Crystal  Space group  Case  measured  Theory  Remark  Result
cubic CsI  Fm-3m, no. 225  -  CsI (CsCl structure, Pm-3m): Poisson's ratio = 0.268 (polycrystal, 298 K, Voigt-Reuss-Hill average of single-crystal constants, from single-crystal elastic constants); CsI (Pm-3m): shear modulus = 7.4 GPa (298 K, Hill average of single-crystal elastic constants, ultrasonic), Young's modulus = 18 GPa  PBE+D4  -  arithmetic mean of the Voigt and Reuss shear moduli 4.17 GPa; aggregate Young's modulus Y (VRH) 10.93 GPa; elastic tensor component C11 24.55 GPa; elastic tensor component C12 2.12 GPa; elastic tensor component C44 1.83 GPa; Voigt-Reuss-Hill Poisson ratio ν_VRH 0.310
Zn5SeTe4  R3m  -  -  WC  -  m_h* (harmonic average over directions) 0.197 mₑ
monoclinic CdHg3Sb4S8Cl4  Pm, no. 6  -  -  PBEsol+D3  doubtful: it includes the strain energy of another functional's geometry  energy relative to the composition-weighted average of CdSbS2Cl and HgSbS2Cl in their Pnma forms -0.842 meV atom⁻¹
trigonal WSSe  P-3m1, no. 164  free-standing 2D crystal, 4-layer-thick film  WSSe (alloy, P63/mmc): optical gap = 1.77 eV (1 layer, micro-photoluminescence peak)  DFT-LDA  -  calculated smallest direct gap 1.795 eV
(10-11) trigonal Li2ZrN2 surface  P-3m1, no. 164  film 10.0 angstroms in thickness  -  GGA-PBEsol  -  electron affinity (EA) 2.30 eV
trigonal TaNbC  P3m1, no. 156  -  -  PET-OMAD-S (machine-learned potential)  -  elastic tensor component C44 67.66 GPa
K2NiF4-type Sr2MnO4  -  Mn_{Sr}^×, 28 atoms per supercell  -  WC  -  total spin moment per cell 5 μ_B; largest on-site spin moment 4.491 μ_B
hexagonal NaSnSb  P63mc, no. 186  Te_{Sb}, 1 of 8 replaced  -  GGA-PBEsol  doubtful  substitutional energy -0.22 eV
(100) orthorhombic Ga3NAs2 surface  Imm2, no. 44  film 7.5 angstroms in thickness  -  GGA-PBEsol  -  ionization potential (IP) 5.25 eV
monoclinic CdAlGaSe4  C2, no. 5  -  -  PET-OMat-S+D3(BJ) (machine-learned potential)  -  energy relative to the composition-weighted average of CdGa2Se4 and CdAl2Se4 in their I-4 forms -0.126 meV atom⁻¹
hexagonal BP  P63/mmc, no. 194  free-standing 2D crystal, 3-layer-thick film  -  rev-vdW-DF2  -  ionization potential (IP) 5.33 eV
orthorhombic SrPb2BaHF7  Amm2, no. 38  -  -  SevenNet-0 (machine-learned potential)  -  atomic volume 18.1 Å3/atom